DFT results

Formula, Space group, System, Method, Remark, Result, observed
FeN2, #58, -, DFT-PBE, -, mean atomic volume 7.7 Å^3/atom, -
CO2, #205, -, DFT-PBEsol, -, magnetic moment per atom 0.00 Bohr magnetons per atom, -
Sr2PCl, #166, -, DFT-r2SCAN, -, formation energy per atom -1.95 eV per atom, -
gamma-VH2, Fm-3m, no spin, DFT-r2SCAN, -, mean atomic volume 6.1 Å^3/atom, VH2 (Fm-3m): volume = 6.49 Å³/atom (diffraction)
NaRe2O7, #139, -, DFT-r2SCAN, -, theoretical density 7.06 g/cc; ΔE vs. competing phases 154 meV atom⁻¹; atomization energy per atom 5.35 eV per atom; DOS at the Fermi level 0.08 per eV per atom, -
Zr3Pb, Pm-3n, -, DFT-r2SCAN, -, theoretical density 8.70 g/cc; ΔE vs. competing phases 10 meV atom⁻¹; atomization energy per atom 5.21 eV per atom; DOS at the Fermi level 0.96 per eV per atom, -
BaSr2F6, P-3m1, -, DFT-HSE06, -, mean atomic volume 17.5 Å^3/atom, -
NaMnCl3, #161, -, r2SCAN+U, -, magnetic moment per atom 0.00 Bohr magnetons per atom, -
YCuZnAs2, #156, -, DFT-HSE06, -, theoretical VBM–CBM gap 0.43 eV, -
CrReO4, C2/m, -, r2SCAN+rVV10, -, formation energy per atom -2.07 eV per atom, -
V3O2F4, #5, -, r2SCAN+rVV10, -, mean atomic volume 11.2 Å^3/atom, -
Cs2HgTa2O7, #44, -, DFT-HSE06, -, theoretical VBM–CBM gap 2.41 eV, -
Ca2Fe2O5, #46, -, r2SCAN+rVV10, -, theoretical density 4.11 g/cc; ΔE vs. competing phases -29 meV atom⁻¹; atomization energy per atom 5.64 eV per atom, "Ca2Fe2O5 (Pnma): density = 4.026 g/cm³ (X-ray density, X-ray diffraction)"
GaSi8P, R3m, -, DFT-r2SCAN, -, theoretical density 2.68 g/cc; ΔE vs. competing phases 14 meV atom⁻¹; atomization energy per atom 4.45 eV per atom, -
CsCl-type HfCo, -, -, r2SCAN with spin-orbit coupling in second variation, -, orbital magnetic moment of the most magnetic atom (r2SCAN) 0.067 μ_B, -
Fe2AuF3, #5, -, r2SCAN+U, -, mean atomic volume 20.1 Å^3/atom, -
LuBi2O4I, #123, -, DFT-r2SCAN, -, theoretical density 8.95 g/cc; ΔE vs. competing phases -30 meV atom⁻¹; atomization energy per atom 4.75 eV per atom, -
NbMoTe, #129, -, r2SCAN+rVV10, -, mean atomic volume 20.7 Å^3/atom, -
Na2SBr6, #148, -, G0W0 from r2SCAN (with r2SCAN's spin-orbit coupling added), -, "theoretical spin-orbit-corrected G0W0 minimum direct gap 3.49 eV; theoretical E_g,dir − E_g (G0W0+SOC) 0.18 eV", -
MgAl2H8, #1, -, r2SCAN+rVV10, -, mean atomic volume 9.9 Å^3/atom, -
Cs7Co5I21, #216, -, r2SCAN+rVV10, the magnetic order is undecided, max. atomic moment 2.50 μ_B; volume magnetization μ_0M 0.03 T; E(lowest non-FM order) − E(FM) 0.0 meV per magnetic atom, -
LiGa3, #221, -, DFT-r2SCAN, -, theoretical density 5.61 g/cc; ΔE vs. competing phases 91 meV atom⁻¹; atomization energy per atom 2.68 eV per atom; DOS at the Fermi level 0.28 per eV per atom, -
HgAuSCl, #57, -, r2SCAN+D3, -, magnetic moment per atom 0.00 Bohr magnetons per atom, -
Nb2N, #58, no spin, DFT-r2SCAN, -, theoretical density 8.22 g/cc; atomization energy per atom 6.90 eV per atom; DOS at the Fermi level 0.457 per eV per atom, "Nb2N (hexagonal, P63/mmc): density = 8.3 g/cm³"